First-principles data

compound & symmetry & case & functional & remark & result & measured \\
\hline
NbZn$_{2}$Al & P4/mmm & - & PET-OMAD-S (machine-learned potential) & - & second-order elastic constant C$_{44}$ 92.96 GPa; Poisson's ratio (Voigt–Reuss–Hill average) 0.229; polycrystalline P-wave velocity 5.759 km s⁻¹; transverse wave speed c$_{T}$ in a polycrystalline solid 3.413 km s⁻¹; θ$_{D}$ from elastic constants 458.4 K & - \\
TaNb$_{3}$C$_{3}$ & R3m & - & PBEsol & without LO-TO splitting & highest phonon wavenumber at q = 0 (without LO–TO splitting) 688 cm^-1 & - \\
Ti2CoRuPt2Al2 & C222 & - & TM & doubtful: it includes the strain energy of another functional's geometry & ΔE$_{f}$ -0.81 eV per atom & - \\
CsRbSrS$_{2}$O$_{8}$ & R3m & keeping the CsRbSrSe$_{2}$O$_{8}$ lattice & HSE06+BSE & - & exciton binding energy (lowest direct state) 1.154 eV; refractive index at 589 nm including excitonic effects 1.661 & - \\
Cd$_{2}$MnI$_{5}$Cl & Cm & - & r2SCAN & - & maximum spin magnetic moment on a single atom 4.524 μB & - \\
trigonal Zr2SSeTe2 & P3m1, no. 156 & uniaxial [11-20] strain of +1% & HSE06+D3(BJ) & - & calculated band-gap energy 0.00 eV & - \\
Ba$_{2}$SrSi$_{6}$ & R-3 & - & r2SCAN & - & mean atomic volume 24.9 Å³/atom & - \\
Mg$_{5}$Hg$_{3}$S$_{8}$ & P3m1 & - & r2SCAN & without LO-TO splitting & highest phonon wavenumber at q = 0 (without LO–TO splitting) 406 cm^-1 & - \\
V$_{6}$CuPd & Pm-3 & - & BEEF-vdW & - & ΔE$_{f}$ -0.01 eV per atom & - \\
V2MoCu & P4/nmm & - & PBEsol & - & DOS within ~0.2 eV of E$_{F}$ 0.648 states/eV per atom & - \\
WSTe & R3m & biaxially strained by +1% in the (0001) plane & SevenNet-0+D3(BJ) (machine-learned potential) & - & E(ε) − E(0) 1.919 meV per atom; mean in-plane stress σ$_{∥}$ (positive = tensile) 1.489 GPa & - \\
Zr$_{3}$Pt$_{3}$GeSi$_{2}$ & Imm2 & - & optB88-vdW & - & calculated band-gap energy 1.33 eV & - \\
Al$_{3}$GaTe$_{4}$ & Pm-3m & - & LDA & doubtful & mixing energy relative to GaTe and AlTe in the Fm-3m structure -6.949 meV per atom & - \\
Mo$_{2}$IrSi$_{3}$ & P4/mmm & biaxially strained by +3% in the (110) plane & HSE06 & - & calculated band-gap energy 0.00 eV & - \\
HgZn$_{3}$S$_{2}$Se$_{2}$ & Pm & - & Stillinger-Weber (force field) & without LO-TO splitting & highest phonon wavenumber at q = 0 (without LO–TO splitting) 435 cm^-1 & - \\
Pd$_{6}$In$_{3}$Ti$_{2}$Ga & Cmmm & - & r2SCAN & - & ΔE$_{f}$ -0.61 eV per atom & - \\
LuHCl & R-3m & - & r2SCAN+D3(BJ) & - & mean atomic volume 16.8 Å³/atom & - \\
LaHBr2 & R3m & - & PET-MAD-S 1.6+D3(BJ) (machine-learned potential) & - & mean atomic volume 25.5 Å³/atom & - \\
tetragonal TaNbCu3Al3 & P4mm & +3% biaxial strain parallel to (001), zero out-of-plane strain & r2SCAN+D3(BJ)-ATM & - & calculated band-gap energy 0.00 eV & - \\
Ga$_{2}$B$_{2}$NAs$_{3}$ & Cm & - & HSE06 & - & calculated band-gap energy 0.00 eV & - \\
AlBP$_{2}$ & P3m1 & uniaxial ε_[11-20] = +2%, ε$_{⊥}$ = 0 & HSE06 & - & calculated band-gap energy 1.15 eV & - \\
BiSb$_{3}$S$_{2}$Te$_{4}$ & R3m & - & LDA & - & ΔE$_{f}$ -0.19 eV per atom & - \\
MgHg$_{3}$TeSe$_{3}$ & Cm & - & PET-OMat-S (machine-learned potential) & without LO-TO splitting & highest phonon wavenumber at q = 0 (without LO–TO splitting) 261 cm^-1 & - \\
Ca$_{4}$PAsI$_{2}$ & P2/m & - & N12 & - & direction-averaged hole mass m$_{h}$ (harmonic mean) 0.628 m₀ & - \\
BaSr$_{3}$H$_{6}$Br$_{2}$ & Cm & - & PBEsol & - & polycrystalline P-wave velocity 3.928 km s⁻¹; transverse wave speed c$_{T}$ in a polycrystalline solid 2.256 km s⁻¹; θ$_{D}$ from elastic constants 283.7 K & - \\
PdTe$_{2}$ & P-3m1 & -1.5% uniaxial strain parallel to [0001] & HSE06 & - & mean atomic volume 24.2 Å³/atom & unstrained PdTe2 (P-3m1): volume = 23.90 Å³/atom (113 K, diffraction) \\
CdZnGe2Bi4 & I-4 & - & PBEsol & - & ΔE$_{f}$ 0.19 eV per atom & - \\
Ti$_{3}$Pt$_{4}$ & I4/mmm & +0.8% uniaxial strain parallel to [100] & MEAM (force field) & without LO-TO splitting & highest phonon wavenumber at q = 0 (without LO–TO splitting) 318 cm^-1 & - \\
BaSrPdAg & Amm2 & biaxially strained by -2% in the (001) plane & HSE06 & - & calculated band-gap energy 0.00 eV & - \\
PtPbPO$_{6}$ & P312 & - & MACE-MPA-0 (machine-learned potential) & - & mean atomic volume 13.2 Å³/atom & - \\
L12 ZrRh$_{3}$ & - & biaxially strained by +1.2% in the (111) plane & PBEsol+DMFT & - & maximum PM-phase persistent d-shell moment 0.072 μB; largest instantaneous d-electron local moment 1.252 μB; quasiparticle mass renormalisation 1.120 & - \\
TaSi5Mo2Ru4 & I4/mmm & - & PET-OMAD-S (machine-learned potential) & - & frequency of the lowest Γ-point optical mode (negative values denote imaginary frequencies) 96.26 cm^-1 & - \\